Computed values

Within revPBE+D3, Ba<sub>4</sub>Ga<sub>4</sub>SnSe<sub>12</sub> (space group #114) is found to have a volume of 28.2 Å³ per atom. As measured, it has a volume of 28.69 Å³/atom (153 K, diffraction).
Within HSE06+D3, SrB4O7 (space group Pmn21) is found to have a volume of 8.2 Å³ per atom. When SrB4O7 (Pmn21) is measured, the volume is 8.37 Å³/atom (diffraction).
Within B3LYP, AlN is found to have a volume of 10.5 Å³ per atom. Experimentally, it has a volume of 10.43 Å³/atom (diffraction).
Within vdW-DF-cx, ThOS (space group #129) is found to have a volume of 17.5 Å³ per atom. In experiments on it, the volume is 17.62 Å³/atom (100 K, diffraction).
Within r2SCAN0, InVO<sub>4</sub>-III is found to have a volume of 13.3 Å³ per atom. Experiment gives it a volume of 13.53 Å³/atom (diffraction).
Within BLYP, Heusler Ru2HfSn (space group Fm-3m) is found to have a volume of 17.5 Å³ per atom.
CaCl2-type CaBr2 (space group Pnnm) was studied in PET-OMATPES (a learned potential that was trained on r2SCAN), at its own relaxed structure and not DFT's, where its volume equals 33.1 Å³ per atom. In experiments on CaBr2 (Pnnm), the volume is 32.74 Å³/atom (diffraction).
Zr2SnC MAX phase (space group P63/mmc) was studied in r2SCAN+rVV10, where its volume equals 17.9 Å³ per atom.
GaCl<sub>3</sub> (space group #12) was studied in MACE-MPA-0 (a learned potential that was trained on PBE), at its own relaxed structure and not DFT's, where its volume equals 35.5 Å³ per atom. In the lab, GaCl3 (C2/m) shows a volume of 29.31 Å³/atom (diffraction).
tetragonal LaOCl was studied in BLYP, where its volume equals 20.9 Å³ per atom. As measured, LaOCl (P4/nmm) has a volume of 19.46 Å³/atom (diffraction).
Within OFR2, Mg3Sb2 (space group P-3m1) is found to have a volume of 25.5 Å³ per atom. Experiment gives Mg3Sb2 (P-3m1) a volume of 26.18 Å³/atom (diffraction).
Within B3LYP, aragonite CaCO<sub>3</sub> (space group #62) is found to have a volume of 11.7 Å³ per atom. When it is measured, the volume is 11.35 Å³/atom (diffraction).
rock-salt LaN (space group #225) was studied in vdW-DF3-opt2, where its volume equals 18.4 Å³ per atom. Measurements on it find a volume of 18.50 Å³/atom (diffraction).
Within optB88-vdW, Sb<sub>2</sub>O<sub>5</sub> (space group #15) is found to have a volume of 11.9 Å³ per atom. Experiment gives it a volume of 11.37 Å³/atom (diffraction).
Tl2CdSnSe4 (space group I-42m) was studied in PBE+D3, where its volume equals 27.6 Å³ per atom.
Within LAK, Zr<sub>2</sub>InC MAX phase is found to have a volume of 19.1 Å³ per atom.